Simulation summary

* Pd2Au2Al (001) surface (space group I4/mmm, No. 139), 9.0 Å thick: DFT-PBEsol E_vac − EF 5.1 eV
* Pd4NiIn5 (space group P4/mmm): DFT-HSE06 N(E) within ~0.2 eV of EF 0.265 states/eV per atom
* GaAl3P4 (space group Amm2, No. 38): EV93 computed largest gap near EF 2.092 eV, computed HOMO-LUMO energy gap ΔEHL 2.092 eV
* Au7Al5 (space group C2/m, No. 12), Ag incorporated on the Au sublattice (next to 4 Al and 9 Au), substitution level 1/21: DFT-PBEsol N(E) within ~0.4 eV of EF 0.260 states/eV per atom
* Hf4IrAs (101) surface (space group P4/mcc, No. 124), 4.2 Å thick: DFT-PBEsol E_vac − EF 3.9 eV
* Nb2Ni2GeSi (space group P4mm), neutral He interstitial, 24-atom cell, from the pure elements: AM05 (remark: doubtful: it includes the strain energy of another functional's geometry) defect formation energy 3.9 eV
* Mg3Zn8Ga (space group Cm, No. 8), neutral Zn-site vacancy (site 2 of 4), 36-atom host supercell, chemical potentials taken from the elemental phases: DFT (LDA) (remark: doubtful: it includes the strain energy of another functional's geometry) defect formation energy 0.5 eV
* Mg19Sn2In3 (space group P1), far pair: DFT-PBEsol (remark: doubtful) pair binding energy (negative = bound) -0.103 eV
* Y4Cd2MgZnAs4O4 (space group I-42m, No. 121): DFT-PBEsol polycrystalline P-wave velocity 4.573 km s⁻¹, polycrystalline transverse sound velocity 2.463 km s⁻¹, θD^el 313.3 K
* Hf4TiC2N3 (space group Immm, No. 71), P incorporated on the C sublattice, substitution level 1/6: DFT-r2SCAN N(E) within ~0.4 eV of EF 0.323 states/eV per atom
* AuAs2F12 (space group P-1, No. 2), Se incorporated on the F sublattice (site 5 of 6), substitution level 1/24: r2SCAN+D4 (remark: doubtful: it includes the strain energy of another functional's geometry) ΔE_sub 2.6 eV
* Mg5Sc3 (space group Cmmm, No. 65): r2SCAN+rVV10 N(E) within ~0.4 eV of EF 0.793 states/eV per atom
* Bi4Si3O12 (space group I-43d, No. 220), Hf incorporated on the Bi sublattice, substitution level 1/8: DFT-r2SCAN M_tot per cell 1 Bohr magnetons, largest atomic spin magnetic moment 0.060 Bohr magnetons
* Ni2Cu4Al (space group R3m, No. 160): DFT-PBEsol formation enthalpy 0.0 eV per atom
* Cd3Hg2SeTe4 (100) surface (space group Imm2, No. 44), 9.1 Å thick: DFT-PBEsol electron affinity 4.2 eV
* Ta2Se3 (110) surface (space group P21/m, No. 11), 5.9 Å thick: DFT-PBEsol N(E) within ~0.2 eV of EF 0.230 states/eV per atom
* V12Ga3Sn (space group Pmmm, No. 47), neutral vanadium on the Ga site (site 2 of 2), 32-atom host supercell, chemical potentials taken from the elemental phases: DFT-PBEsol defect formation energy 0.5 eV
* CoNi3CuAl5 (space group P4mm), Zn substituting for Ni (site 1 of 3), 1 in 12: DFT-PBEsol ΔE_sub 1.4 eV
* Sn6Ge9Si (space group Cm, No. 8): rMS-RPBEl N(E) within ~0.4 eV of EF 0.114 states/eV per atom
* AsP5Te6 (space group Cm): r2SCAN+D3(BJ) average volume per atom 24 Å³ per atom
* MnFeAs (10-10) surface (space group P-62m, No. 189), 16.1 Å thick: HISS net spin moment 2.2 μB per atom
* In3Al3P4As2 (space group P3m1), neutral P vacancy (site 3 of 4), 36-atom cell: DFT-r2SCAN (remark: doubtful) M_tot per cell 1 Bohr magnetons
* CsReCl6 (11-20) surface (space group R-3, No. 148), 9.3 Å thick: HSE12s computed band gap 1.3 eV
* Zr2AgZn6 (11-20) surface (space group P6/mmm, No. 191), 7.6 Å thick: DFT-PBEsol N(E) within ~0.2 eV of EF 0.762 states/eV per atom
* LaGaGe (space group P3m1, No. 156): rev-vdW-DF2 computed HOMO-LUMO energy gap ΔEHL 0.000 eV
* CsMnVCl6 (space group P312, No. 149): PBEsol+DMFT computed band gap 1.0 eV
* TiCrIr6 (space group P4/mmm), neutral Ti vacancy, 32-atom cell: DFT-PBEsol N(E) within ~0.4 eV of EF 0.795 states/eV per atom, M_tot per cell 0.000 Bohr magnetons, largest atomic spin magnetic moment 0.000 Bohr magnetons
* Ge3BiGaTe6 (space group Cm, No. 8): r2SCAN-L (remark: doubtful: the average over energy may be far from the value at the Fermi level itself, and can even change the other way) N(E) within ~0.4 eV of EF 0.343 states/eV per atom
* VCrRuGa (space group F-43m, No. 216): DFT-r2SCAN (remark: doubtful: it includes the strain energy of another functional's geometry) formation enthalpy -0.3 eV per atom
* IrAsTe (space group P213, No. 198): DFT-PBEsol formation enthalpy -0.5 eV per atom
* Cu2ZnI4 (space group P-42m, No. 111), neutral Cu self-interstitial, 28-atom supercell: RS-DDH computed largest gap near EF 1.447 eV, computed HOMO-LUMO energy gap ΔEHL 0.867 eV, M_tot per cell 1 Bohr magnetons, largest atomic spin magnetic moment 0.161 Bohr magnetons; vs experiment: Cu2ZnI4 (I-42m): band gap = 3.1 eV (film, optical absorption)
* Cd2Si2As3P (space group C2, No. 5): DFT-PBEsol (remark: doubtful) static dielectric constant ε0 15